{"formula": "Sc2Co", "sg": "I4/mcm", "xc": "r2SCAN", "average volume per atom [Å3/atom]": 19, "measured": "volume = 19.04 Å³/atom (diffraction)"}
{"formula": "ordered Hf0.5Ti0.5N", "sg": "I41/amd", "xc": "r2SCAN", "average volume per atom [Å3/atom]": 11}
{"formula": "Ca3N", "sg": "R-3c", "xc": "r2SCAN", "average volume per atom [Å3/atom]": 26}
{"formula": "Ag3Ir5S9", "sg": "P31m", "xc": "HSE06", "average volume per atom [Å3/atom]": 19}